Sn2TaSSe5 [Cm], neutral Li_i defect, 27-atom supercell, elemental reference states / rVV10 / ΔE_f -1.9 eV
Au3Ag3La2Ca [P-62m] / r2SCAN+D4+SOC / D(E) averaged from about 0.4 eV below to about 0.4 eV above E_F 0.597 states/eV per atom
FeNa2Br4 [Cmmm], Te_Br defect (4-fold site), sublattice concentration 1/16 / LDA / computed gap between the highest occupied and lowest unoccupied levels 0.000 eV
Ga4PAs2Sb [Amm2], neutral V_Ga defect (next to 2 As and 2 Sb), 32-atom simulation cell / r2SCAN / mean outward NN displacement Δr around the defect -0.323 Å / maximum host-atom displacement 0.468 Å
Al9PtMoW [P312], neutral V_Al defect (site 3 of 4), 36-atom simulation cell / PBEsol / D(E) averaged from about 0.4 eV below to about 0.4 eV above E_F 0.471 states/eV per atom
AlGa2Ni3 [P-3m1], (10-10)-oriented surface, 10.5 Å slab / r2SCAN / surface energy per unit area 1.7 J/m²
Pd2Te3 [P-3m1], (10-10)-oriented surface, 14.2 Å slab / HSE06 / vacuum work function 4.9 eV
Y2NBr3 [C2/m] / SevenNet-l3i5+D3(BJ) (machine-learned potential) / atomic volume 25 Å³/atom
SiTe2, two-dimensional crystal / r2SCAN / CBM depth below vacuum 3.6 eV
Ca2VO4 [Pbam], (010) surface, 9.2 Å film / PBEsol / maximum spin magnetic moment on a single atom 0.810 Bohr magnetons
tetradymite-type Bi2Se2Te / PBEsol+D3(BJ) / computed widest gap in the density of states around E_F 0.674 eV / computed gap between the highest occupied and lowest unoccupied levels 0.674 eV; vs measured: Bi2Se2Te (alloy, R-3m): band gap 0.25 eV (ARPES at 10-80 K)
PtY2Si [P21/m], (001)-oriented surface, 14.6 Å slab / PBEsol / surface energy per unit area 1.3 J/m²
TaNb2Ru5 [Pbam] / r2SCAN / D(E) averaged from about 0.4 eV below to about 0.4 eV above E_F 0.501 states/eV per atom
NiMnSe2 [P-3m1] / r2SCAN / average v_F 1.870 10⁵ m/s / spin polarization near the Fermi level -45.79 % / maximum spin magnetic moment on a single atom 4.612 Bohr magnetons
hexagonal Ho2O3, (0001)-oriented surface, 11.5 Å slab / PBEsol (remark: not the ground state; doubtful: the run may have ended in a false, metastable or unconverged electronic or spin state) / ionization energy 4.9 eV
Ta3Si2 [P4/mbm], neutral H_i defect, supercell of 30 atoms, under silicon-rich conditions / SevenNet-l3i5 (machine-learned potential) / ΔE_f -0.4 eV